First-principles data

We ran r2SCAN+rVV10 on TiVN2 (#187) (at 4 gigapascals) and found that its density of states within about 0.2 eV of the Fermi energy is 0.508 states/eV per atom and its ⟨vF⟩ is 2.947 10⁵ m/s.

When TaNb3As2P2 (#25) is calculated with PET-OMat-S (machine-learned potential), the volume per atom is 17.0 Å3/atom.

We ran LDA on Hf2SSeTe2 (P3m1) (remark: doubtful) and found that its density of states within about 0.2 eV of the Fermi energy is 0.392 states/eV per atom.

When a sheet of PbSe (on the lattice of SnSe) is calculated with HSE06, the electron affinity (EA) is 2.83 eV.

We ran LDA on FeCoMnNi (#99) (in the FeCoPtNi lattice) (remark: doubtful) and found that its ⟨vF⟩ is 2.125 10⁵ m/s.

We ran PBEsol on Ir3NiSi4 (R3) and found that its ρ is 12.17 g/cm^3, its ⟨dNN⟩ is 2.418 Å, its a-axis lattice constant is 6.609 Å, its cell length c is 8.089 Å and its mean Ir-site bond distance (CN = 13) is 2.691 Å.

When Ba2SrTi3O9 (P4/mmm) is calculated with PBE, the volume per atom is 12.7 Å3/atom.

We ran PW91 on B1 CdTe and found that its volume per atom is 28.4 Å3/atom. Experimentally, CdTe (F-43m) has a volume of 34.01 Å³/atom (diffraction).

We ran Stillinger-Weber (force field) on CdHgZn2S4 (P3m1) (+2.4% biaxial strain in the (0001) plane, other dimensions held) (remark: without LO-TO splitting) and found that its highest phonon wavenumber at q = 0 (without LO–TO splitting) is 424 1/cm.

When In2GaAlN4 (#6) (uniaxial strain ∥ [010]: +2%) is calculated with LDA, the conduction-band effective mass is 0.13 mₑ.

We ran AM05 on NaNiO2 (#14) and found that its maximum local spin moment is 0.705 μB. As measured, NaNiO2 (monoclinic Jahn-Teller distorted layered structure, C2/m) has an ordered moment of 1 μB (powder, for Ni, neutron diffraction).

We ran LDA on Pb2SnTiO6 (#99) (initial space group Cm) and found that its heat of formation is -2.16 eV atom⁻¹.